Within PET-OMAD-S+D3(BJ) (machine-learned potential), rhombohedral In2Ga3As2Sb3 (R3m) ((0001) biaxial strain, ε = +1.6%) is found to have an average volume per atom of 28.1 Å³/atom.
PdSn4 (Ccce) (+3% uniaxial strain along [100], other dimensions held) was studied in PBEsol, where its calculated bandgap energy equals 0.00 eV.
Within r2SCAN, tetragonal WRh3 (I4/mmm) is found to have a bulk modulus B0 of 309 GPa.
Within r2SCAN+rVV10, trigonal SnIn4S7 (P-3m1) is found to have an average volume per atom of 22.7 Å³/atom.
Within HSE06+D3(BJ), rhombohedral In3Se4 (R-3m) is found to have a ΔEf of -0.61 eV/atom.
Experimentally, unstrained ZrCr2 (Fd-3m) has a volume of 15.65 Å³/atom (diffraction). C15 ZrCr2 ((111) biaxial strain, ε = +1.5%) was studied in PET-OMAD-S (machine-learned potential), where its average volume per atom equals 14.7 Å³/atom.
orthorhombic Y2Fe2In (Cmmm) ((010) plane strained biaxially by +1.6%, remaining dimensions unchanged) was studied in r2SCAN+rVV10, where its near-Fermi-level density of states (DOS, window half-width ≈ 0.2 eV) equals 0.802 states/eV per atom, its strain energy per atom equals 6.671 meV/atom and its average in-plane normal stress (+ tensile, − compressive) equals 3.146 GPa.
As measured, Al (Fm-3m) has a bulk modulus of 70 GPa (approximate). Within EAM (force field), hexagonal aluminium (P6/mmm) is found to have a bulk modulus B0 of 79 GPa.
Within r2SCAN, B2 CoAl (Pm-3m) (remark: doubtful) is found to have a C12 of 134.0 GPa, a polycrystalline Poisson's ratio ν (Hill average) of 0.227 and a longitudinal wave velocity of the polycrystalline aggregate of 7.700 km s⁻¹.
Within PBEsol+DMFT, trigonal NbMo2CrN4 (P3m1) (P3m1 ordered phase, 9% dissimilar pairs) is found to have a largest persistent d-electron local moment in the paramagnet of 1.725 μB and a maximum equal-time d-shell moment of 2.403 μB.
orthorhombic BaNi2Ga5 (Immm) was studied in SevenNet-0 (machine-learned potential), where its average volume per atom equals 18.7 Å³/atom.
Within r2SCAN+SOC, triclinic MnC18N5H16O4 (P-1) (uniaxially strained by +3% along [001]) is found to have a magnetic moment of 0.09 μ_B/atom.
Sc3Ga2Al3P8 (Cmm2) was studied in PBEsol, where its calculated minimum direct band gap equals 0.771 eV.
tetragonal Sc4CuAuAg6 (I4mm) was studied in r2SCAN, where its ΔEf equals -0.37 eV/atom.
orthorhombic SrAu2SnSe4 (I222) was studied in HLE17, where its reciprocal of the direction-averaged inverse hole effective mass equals 0.767 m₀.
As measured, unstrained Hf3N4 (cubic Th3P4 type, I-43d) has a band gap of 1.8 eV (nearly direct; spectroscopy combined with theory, soft X-ray spectroscopy). cubic trihafnium tetranitride (I-43d) ((110) plane strained biaxially by +3%, remaining dimensions unchanged) was studied in HSE06, where its calculated minimum direct band gap equals 1.974 eV, its strain energy per atom equals 25.91 meV/atom and its average in-plane normal stress (+ tensile, − compressive) equals 10.88 GPa.